DFT results

DFT (PBE) gives AlGaSb2 in P3m1 a mass per unit volume of 4.689 g/cm³, a mean distance to the closest neighbouring atom of 2.692 Å, a cell length a of 4.390 Å, a c of 14.44 Å and a mean bond length between the Sb site and its 4 nearest neighbours of 2.695 Å.
DFT (PBEsol) gives rhombohedral AgCrS₂ (silver chromium disulfide) in R3m (+0.75% strain applied along the [11̄00] axis) a volume per atom of 17.5 Å³/atom. Experimentally, unstrained AgCrS2 (R3m) has a volume of 17.93 Å³/atom (4 K, diffraction).